DFT results

Crystal  Symmetry  Case  Method  Result  measured
bismuth nickel oxide Bi$_2$NiO$_6$  P4$_2$/mnm, no. 136  -  r²SCAN+U  largest site-resolved magnetic moment 1.69 Bohr magnetons; saturation magnetization 0.00 T; energy of the lowest non-ferromagnetic order relative to the ferromagnetic state -12 meV per magnetic atom  -
As$_2$TeSe$_2$  C2/m, no. 12  -  rev-vdW-DF2  cell volume per atom 25.6 A^3/atom  -
calcium nickel arsenide CaNi$_2$As$_2$  I4/mmm, no. 139  (103) slab, spin polarization neglected  DFT (r2SCAN)  WF 4.02 eV  -
calcium monoaluminate  P2$_1$/m, no. 11  -  derived from the RPA on the volume (on r²SCAN's orbitals)  density calculated in the random-phase approximation 3.598 g/cm³  CaAl2O4 (P21/c): density 2.98 g/cm³ (printed as relative density)
Cd$_3$Al$_2$Si$_3$O$_{12}$  Ia$\bar{3}$d, no. 230  -  PBE0  cell volume per atom 10.3 A^3/atom  volume 10.16 Å³/atom (diffraction)
calcium cobalt germanide CaCo$_2$Ge$_2$  I4/mmm, no. 139  -  DFT (r2SCAN)  ρ$_{calc}$ 6.29 g/cm³; energy above the lowest-energy combination of other phases -54 meV per atom; atomization energy per atom 4.26 eV per atom; density of states at the Fermi energy 0.35 per eV per atom  -
aluminium telluride  Cc, no. 9  -  AFQMC on the volume (against r²SCAN)  auxiliary-field quantum Monte Carlo correction to the volume -2.8 %  -
sodium manganese vanadium oxide NaMnVO$_4$  Pnma, no. 62  -  r²SCAN+U  largest site-resolved magnetic moment 4.13 Bohr magnetons; saturation magnetization 0.00 T; energy of the lowest non-ferromagnetic order relative to the ferromagnetic state -5 meV per magnetic atom  -
Sr8Y4CuW3O24  I4/mmm  -  r²SCAN+U+rVV10  cell volume per atom 14.2 A^3/atom  -
Ag$_2$MgGeS$_4$  P$\bar{4}$2m, no. 111  -  AFQMC on cohesion (against r²SCAN)  AFQMC correction to E$_{coh}$ 0.06 eV per atom  -
lanthanum silver niobium oxide LaAgNb$_2$O$_7$  P4/mmm, no. 123  -  DFT (r2SCAN)  ρ$_{calc}$ 4.93 g/cm³; energy above the lowest-energy combination of other phases 60 meV per atom; atomization energy per atom 6.36 eV per atom  -
BeB$_2$C$_2$  Pmmn, no. 59  -  DFT (r2SCAN)  shear modulus G 163 GPa; E-modulus 386 GPa  -
CuC$_2$N$_2$H$_{10}$Cl$_4$  P2$_1$/c, no. 14  -  r²SCAN+rVV10  E$_{form}$ -0.55 eV per atom  -
La3BiO6  P21/m  -  DFT (r2SCAN)  E$_{form}$ -3.07 eV per atom  -
lithium aluminum tin sulfide LiAlSnS$_4$  I$\bar{4}$, no. 82  -  r²SCAN+rVV10  bulk modulus 32 GPa  -
TbCuGe  P63mc  -  DFT (r2SCAN)  E$_{form}$ -0.78 eV per atom  -